DFT results

## SnSe (stannous selenide) in P6_3/mmc, No. 194
r2SCAN-L results
volume: 28.0 A^3/atom
observed: SnSe (Fm-3m): volume 27.27 Å³/atom (diffraction)

## YGeTaO6 in P-31c, on the lattice of YTiTaO6
DFT-r2SCAN results
bulk elastic modulus: 154 GPa

## BiNbO4 in I41/a
DFT-PBEsol results
electron band mass: 0.96 m_e

## Cu4LiAl in C2/m, +1% uniaxial strain along [001]
DFT-HSE06 results
volume: 12.6 A^3/atom

## In3P2Sb in I4/mmm, No. 139, pressure: 1 GPa
DFT-r2SCAN results
unit-cell parameter a: 4.041 angstrom
lattice parameter c: 16.96 angstrom
ρ_calc: 6.335 g/cm³
mean nearest-neighbour distance: 2.719 angstrom
shortest bond length from Sb to its first coordination sphere: 2.857 angstrom
first-shell Sb bond distance (max.): 2.987 angstrom

## CuAgAl2S3Te in Cm, No. 8
DFT-HSE06 results
remark: doubtful
hole effective mass (harmonic mean over directions): 0.871 m_e

## pyrochlore bismuth iridate
TPSS results
remark: doubtful: it includes the strain energy of another functional's geometry
formation energy: -1.04 eV/atom

## Y2CoMnO6 in R-3, No. 148
HSEsol results
calculated band gap: 0.00 eV

## Nb8Co4SnSb3 in Cm, No. 8, biaxially strained by -2.4% in the (100) plane
DFT (LDA) results
DOS near E_F (about ±0.4 eV): 0.910 states/eV per atom

## ordered NiGe0.5Si0.5 in P4/nmm, No. 129
DFT-PBEsol results
softest optical mode frequency at q = 0 (negative if unstable): 99.32 cm⁻¹

## Au8InSn2 in C2/m, No. 12
DFT-PBEsol results
bulk elastic modulus: 122 GPa

## Mg4Cd4S7Se in P3m1
DFT-PBEsol results
formation energy: -0.99 eV/atom

## Ti3Ir2NiGa2Si in Amm2, No. 38
DFT-r2SCAN results
unit-cell parameter a: 2.979 angstrom
unit cell dimension b: 12.19 angstrom
lattice parameter c: 7.078 angstrom
ρ_calc: 9.743 g/cm³
mean nearest-neighbour distance: 2.510 angstrom

## Sc6AsP4Bi in C2/m, No. 12
MGGAC results
DOS near E_F (about ±0.4 eV): 0.120 states/eV per atom

## CaMgPb2P4 in I-4
EV93 results
electron band mass: 0.20 m_e

## ordered InP0.5As0.5 in P4/mmm, No. 123
PET-MAD-S 1.6 (machine-learned potential) results
remark: without LO-TO splitting
maximum zone-center phonon frequency (no LO-TO splitting): 212 cm⁻¹

## Zr5Mn3 in P4/mmm, No. 123
DFT (LDA) results
formation energy: -0.04 eV/atom

## C4H4O2 in P-1, at 1 GPa
HSE06+D3 results
softest optical mode frequency at q = 0 (negative if unstable): 74.91 cm⁻¹

## cinnabar (HgS) in P3221, -0.75% biaxial strain in the (11-20) plane
HSE06+D3 results
remark: doubtful: two programs disagree under rev-vdW-DF2
calculated band gap: 2.53 eV
observed: unstrained HgS (hexagonal, P3121): band gap 2.0 eV (300 K)

## Hf5Ga2C3 in R-3m, No. 166, biaxially strained by +1.6% in the (10-10) plane
DFT-r2SCAN results
perpendicular strain ε_⊥ along the (10-10) normal: -0.700 %

## Nb2Ge in I4/mmm
RPA@r2SCAN results
formation energy: -0.32 eV/atom

## Na2HgSiSSe3 in Cm, No. 8
DFT-HSE06 results
ρ_calc: 4.433 g/cm³
mean nearest-neighbour distance: 2.409 angstrom
unit-cell parameter a: 7.795 angstrom
unit cell dimension b: 8.082 angstrom
lattice parameter c: 6.924 angstrom
conventional-cell β: 111.0 °

## Sc6As4SeS in C2, No. 5
DFT-PBEsol results
formation energy: -1.59 eV/atom

## CsLaIn2Cl6 in R3, No. 146
DFT-HSE06 results
calculated direct gap E_g,dir: 4.665 eV
hole effective mass (harmonic mean over directions): 1.499 m_e